compound & symmetry & functional & result & experiment \\
\hline
scandium palladium aluminum germanide (Sc2PdAl4Ge2) & I4/mmm & DFT-r2SCAN & density 4.662 g/cm³; mean distance to the nearest neighbour 2.592 Å; lattice constant a 4.112 Å; lattice constant c 18.94 Å; mean distance from the Pd site to its 8 nearest neighbours 2.493 Å & - \\
MoRu6 & C2/m & PBEsol+DMFT & largest lasting moment of a d shell in the paramagnet 0.151 μB; largest instantaneous moment of a d shell 1.772 μB; mass enhancement of the quasiparticles 1.212 & - \\
Sn2SbTe2Se & Pm & rVV10 & lowest optical phonon at the zone centre (negative if imaginary) 25.31 cm⁻¹ & - \\
marcasite CoN2 & - & HSE12 & net moment 0.16 μB per atom & - \\
PbSi3 & Pmmn & PET-OMAD-S (machine-learned potential) & volume 24.2 Å³ per atom & - \\
Ta & Fm-3m & DFT-r2SCAN & volume 18.7 Å³ per atom & Ta (P-421m): volume 18.44 Å³/atom (295 K, diffraction) \\
YSbS & P4/nmm & PET-OMAD-S (machine-learned potential) & shear modulus (Hill average) 42.04 GPa; Young's modulus (Hill average) 106.6 GPa; highest zone-centre vibration of the computed cell 263.6 cm⁻¹; Poisson's ratio (Hill average) 0.268; longitudinal speed of sound in a polycrystal 4.766 km/s; transverse speed of sound in a polycrystal 2.683 km/s & - \\
MgPb2SnS4 & C2/m & TM & hole mass (harmonic mean over directions) 0.288 m_e & - \\